B2 MgAg in Pm-3m, #221, +3% uniaxial deformation along [110] / DFT-LDA (remark: without LO-TO splitting) / highest phonon wavenumber at q = 0 (without LO–TO splitting): 223 1/cm
Au2HfS3 in Cc / GGA-PBE (remark: doubtful) / electron band mass: 1.41 m_0
tetragonal SrZrO3 in P4mm, #99, under 5 GPa / GGA-PBE / enthalpy relative to the Pm-3m phase: -1.33 meV/atom
SbNbO4 in Cmmm / r2SCAN meta-GGA / mean atomic volume: 13 Å³/atom; vs experiment: SbNbO4 (Pna21): volume = 13.47 Å³/atom (diffraction)
WSSe, free-standing 2D crystal, uniaxially strained by +4% along a shortest lattice vector, transverse dimensions unchanged / vdW-DF-C09 / computed energy band gap: 1.5 eV
trigonal ordered Cd0.5Zn0.5Se in P3m1, #156 / SevenNet-0 (machine-learned potential) / mean atomic volume: 27 Å³/atom
monoclinic Cd2As3I in C2/c, #15 / PET-OMat-S (machine-learned potential) / mean atomic volume: 28 Å³/atom; vs experiment: volume = 26.35 Å³/atom (diffraction)
cuprite (Cu2O), -3% uniaxial deformation along [111] / PBE+U (remark: without LO-TO splitting) / highest phonon wavenumber at q = 0 (without LO–TO splitting): 593 1/cm; vs experiment: unstrained Cu2O (cuprite, Pn-3m): highest zone-centre phonon = 605 cm⁻¹ (single crystal, infrared reflectance with Kramers-Kronig transformation)
wurtzite CuCl in P63mc, #186, +1.6% uniaxial deformation along [1-100] / DFT-LDA / computed lowest direct bandgap: 0.400 eV; vs experiment: unstrained CuCl (F-43m): band gap = 3.39 eV (low temperature, exciton energy plus binding energy, exciton spectroscopy)
cubic ZnSO4 in F-43m, #216 / DFT-LDA / computed energy band gap: 4.5 eV
rhombohedral Ta5V2C6Si in R3m, #160 / SCAN / N(E) within ~0.4 eV of EF: 0.446 states/eV per atom
monoclinic GeSi2O6 in C2, #5, biaxially strained by -2% in the (001) plane / GGA-PBE / ΔE vs. the undeformed cell: 3.251 meV/atom / ⟨σ∥⟩ (tension positive): -1.620 GPa
beta-Si3N4, biaxially strained by +0.5% in the (0001) plane / GFN1-xTB (tight binding) / computed energy band gap: 4.7 eV; vs experiment: unstrained Si3N4 (amorphous): band gap = 4.8 eV (photoelectron spectroscopy)
monoclinic TiTaWSi6 in P2, #3 / r2SCAN meta-GGA / mean atomic volume: 14 Å³/atom
tetragonal CaPdCoAs2 in P-4m2, #115 / GGA-PBE / formation enthalpy: -0.6 eV/atom
rhombohedral ordered GaP0.5Sb0.5 in R3m, #160 / SevenNet-0 (machine-learned potential) / mean atomic volume: 25 Å³/atom
orthorhombic Zn3SeTe2 in Imm2, #44 / r2SCAN meta-GGA (remark: doubtful: it includes the strain energy of another functional's geometry) / formation enthalpy: -0.6 eV/atom
GeSb2Se2Te2 in R-3m / rVV10 (remark: doubtful) / N(E) within ~0.2 eV of EF: 0.072 states/eV per atom
rock salt InAs, ε = +1.6% along [110], all other strain components zero / WC / N(E) within ~0.2 eV of EF: 0.575 states/eV per atom / ⟨vF⟩: 8.350 10⁵ m/s
delta-TaN in Fm-3m / rev-vdW-DF2 / mean atomic volume: 11 Å³/atom; vs experiment: TaN (P6/mmm): volume = 11.28 Å³/atom (diffraction)
trigonal ordered Mg0.5Zn0.5O in P3m1, #156 / DFT-LDA / computed energy band gap: 1.9 eV; vs experiment: Mg0.5Zn0.5O (alloy): band gap = 4.5 eV (film)
cubic double perovskite Ba2ZnWO6, -1.2% uniaxial deformation along [110] / WC / mean atomic volume: 13 Å³/atom; vs experiment: unstrained Ba2ZnWO6 (Fm-3m): volume = 13.37 Å³/atom (diffraction)
B2 MgAu, biaxially strained by -3% in the (111) plane / GGA-PBE / N(E) within ~0.2 eV of EF: 0.284 states/eV per atom / ⟨vF⟩: 13.38 10⁵ m/s / ΔE vs. the undeformed cell: 17.93 meV/atom / ⟨σ∥⟩ (tension positive): -5.537 GPa
tetragonal ordered TlCl0.5I0.5 in P4/mmm, #123 / GGA-PBE / harmonic mean of the directional hole effective masses: 0.360 m_0 / G_VRH: 6.44 GPa / polycrystalline Young's modulus (Hill): 16.99 GPa / single-crystal elastic constant C11: 24.22 GPa / single-crystal elastic constant C12: 16.28 GPa
monoclinic ordered NiSi0.25Ge0.75 in Pm, #6, biaxially strained by -1% in the (001) plane / GGA-PBEsol / mean atomic volume: 13 Å³/atom
AlBiO3 in R-3, +2.4% biaxial strain in the (0001) plane / r2SCAN+D4 / mean atomic volume: 14 Å³/atom
monoclinic ordered Ta0.5Nb0.5O2 in P21/c, #14 / SevenNet-0 (machine-learned potential) / formation enthalpy: -2.6 eV/atom
tetragonal BaTi2SnS6 in P4/mmm, #123, under 1 GPa / GGA-PBE / volumetric change: -1.290 %
tetragonal CaMn2Pb2 in I4/mmm, #139, AFM stacking of FM (001) layers / GGA-PBE / a-axis lattice constant: 4.517 Å / lattice parameter c: 12.41 Å / crystallographic density Dx: 7.402 g/cm³ / average nearest-neighbor distance: 2.910 Å
orthorhombic Lu2Fe8Si in Amm2, #38 / GGA-PBE / formation enthalpy: -0.2 eV/atom
monoclinic ordered ZrGe0.5Si0.5O4 in C2/m, #12 / vdW-DF-C09 / harmonic mean of the directional hole effective masses: 1.737 m_0
hexagonal Zr5CuPb3 in P63/mcm, #193, biaxially strained by +1% in the (0001) plane / r2SCAN+SOC / N(E) within ~0.4 eV of EF: 0.741 states/eV per atom